PET-MAD-S 1.6 (machine-learned potential) run on In3AlN3As (R3m) finished: V/N = 16.8 Å^3/atom
PBE run on GePtSiTi (Pmc2_1), under biaxial strain of +1.5% in the (001) plane finished: D(E) averaged from about 0.2 eV below to about 0.2 eV above EF = 0.593 states/eV per atom, E_strained − E_unstrained = 2.838 meV per atom, average of the two in-plane principal stresses (tension taken as positive) = 2.106 GPa
r²SCAN run on Li8PbO6 (R-3), +1.6% uniaxial strain along [0001], other dimensions held finished: electron band mass = 0.68 m0
SevenNet-0 (machine-learned potential) run on HfN2W (P3m1) finished: lowest Γ-point phonon frequency excluding acoustic modes (imaginary reported as negative) = 29.87 cm^-1
GW (G₀W₀@PBE) run on ordered Hf0.5Ti0.5S2 (P-3m1), under biaxial strain of +2% in the (0001) plane finished: calculated energy band gap = 1.04 eV
LDA run on Mo4FeCoB4 (P4/m), -1% biaxial strain in the (110) plane finished: D(E) averaged from about 0.2 eV below to about 0.2 eV above EF = 0.589 states/eV per atom, spin polarization ratio near the Fermi energy = -12.68 %, highest spin magnetic moment among all atomic sites = 1.984 μB
PBE run on PbCdH4 (P4/mmm), at 2 GPa finished: V/N = 12.3 Å^3/atom
PET-OMAD-S+D3(BJ) (machine-learned potential) run on MgZn2S3 (P3m1), +1% biaxial strain in the (0001) plane finished: V/N = 19.9 Å^3/atom
GFN1-xTB (tight binding) run on C2Si (P3m1) finished: lowest Γ-point phonon frequency excluding acoustic modes (imaginary reported as negative) = 215.5 cm^-1
PBEsol run on ordered Cd0.5Zn0.5S0.5Se0.5 (Pmm2), at 1 GPa (remark: doubtful) finished: low-frequency dielectric constant = 10.2
PET-MAD-S 1.6 (machine-learned potential) run on C3Sn5 (P-43m) finished: shear modulus (VRH average) = 40.66 GPa, Hill Young's modulus EH = 105.8 GPa, elastic modulus C11 = 127.1 GPa, elastic modulus C12 = 69.24 GPa, elastic modulus C44 = 51.08 GPa
SevenNet-0 (machine-learned potential) run on face-centered cubic Co finished: V/N = 10.9 Å^3/atom [experiment: volume = 11.17 Å³/atom (diffraction)]
PBE run on La3O6Sc (Cm) (remark: doubtful: it includes the strain energy of another functional's geometry) finished: formation energy per atom = -3.28 eV atom⁻¹
PBE run on MoN (P-6m2), lattice parameters set to TaN values finished: D(E) averaged from about 0.2 eV below to about 0.2 eV above EF = 0.613 states/eV per atom, mean Fermi speed = 5.633 10⁵ m/s
PBEsol+D3 run on HgP6Sn3Zn2 (P-4m2), under biaxial strain of -3% in the (001) plane (remark: doubtful: the gap is so narrow that the bands may be crossed or inverted) finished: calculated min. direct gap = 0.114 eV
HSE06@PBE run on GaHO2 (P2_13) finished: calculated energy band gap = 4.38 eV [experiment: GaHO2 (α, Pnma): optical gap = 5.27 eV (direct allowed transition, sol-gel dip-coated film on quartz, UV-VIS absorption)]